Simulation summary

| Crystal | Space group | Case | Method | V/N [A^3/atom] | observed |
|---|---|---|---|---|---|
| hexagonal NZr | No. 194 | - | PBE | 12.5 | NZr (Fm-3m): volume = 11.99 Å³/atom (diffraction) |
| GaNaO6Si2 clinopyroxene | - | under uniaxial strain of +1.5% in the [010] direction | PBE | 11.0 | unstrained GaNaO6Si2 (C2/c): volume = 10.42 Å³/atom (235 K, diffraction) |
| Ga5AlP6 | Cm | -1% biaxial strain in the (001) plane | PET-OMAD-S+D3(BJ) (machine-learned potential) | 19.3 | - |
| tetragonal ordered Mg0.5Zn0.5Te | No. 115 | - | PBE+D3(BJ) | 31.0 | - |
| tetragonal Al6MoTi | No. 123 | under uniaxial strain of +2% in the [001] direction | PBE | 15.6 | - |
| cubic B3InP4 | No. 215 | - | MACE-MPA-0 (machine-learned potential) | 14.8 | - |
| rhombohedral CGeSi2 | No. 160 | - | PET-MAD-S 1.6 (machine-learned potential) | 15.1 | - |
| trigonal AlN2Nb | No. 164 | -1.2% (0001) biaxial strain | MACE-MPA-0 (machine-learned potential) | 9.7 | - |
| Ti2NiCu | P21/m | +0.75% uniaxial strain along [001] | LDA | 13.0 | - |
| cubic Ba2MoO6Zn | No. 225 | - | MACE-MPA-0 (machine-learned potential) | 13.9 | - |
| cubic CsI | No. 225 | - | r²SCAN | 59.2 | CsI (Pm-3m): volume = 47.62 Å³/atom (diffraction) |
| LiLaCdP2 | Pmmm | - | PBEsol | 19.2 | - |
| hexagonal As2BiMg3P | No. 187 | - | PBEsol | 29.1 | - |
| monoclinic Ag3Ir2LiO6 | No. 12 | under uniaxial strain of -1% in the [010] direction | PBE | 13.0 | unstrained Ag3Ir2LiO6 (C2/m): volume = 12.60 Å³/atom (298 K, diffraction) |
| cubic Rh3V | No. 221 | - | PBEsol | 13.3 | volume = 13.66 Å³/atom (diffraction) |
| Hf3SnO8 | Amm2 | -1.5% uniaxial strain along [001] | PET-OMat-S (machine-learned potential) | 11.3 | - |